trechmannite (AgAsS2): theory against experiment

Density
- calculated, r²SCAN: 4.64 g/cm³
- calculated, r2SCANh: 4.63 g/cm³
- calculated, r2SCAN+rVV10: 4.82 g/cm³
- calculated, GGA-PBEsol: 5.004 g/cm³
- lab: 4.77 g/cm³ (trechmannite, synthetic, X-ray density)
- lab: 4.7 g/cm³ (trechmannite)

Volume
- calculated, GGA-PBEsol: 20.48 Å³/atom
- calculated, PET-MAD-S 1.6 (machine-learned potential): 22.28 Å³/atom
- calculated, r2SCAN+rVV10: 21.24 Å³/atom
- calculated, r²SCAN: 22.09 Å³/atom
- calculated, r2SCANh: 22.15 Å³/atom
- lab: 21.44 Å³/atom (diffraction)

Lattice constant a
- calculated, GGA-PBEsol: 13.74 Å
- lab: 13.98 Å (trechmannite, single crystal)
- lab: 13.967 Å (trechmannite, synthetic, hexagonal axes)

Lattice constant c
- calculated, GGA-PBEsol: 9.018 Å
- lab: 9.12 Å (trechmannite, single crystal)
- lab: 9.135 Å (trechmannite, synthetic, hexagonal axes)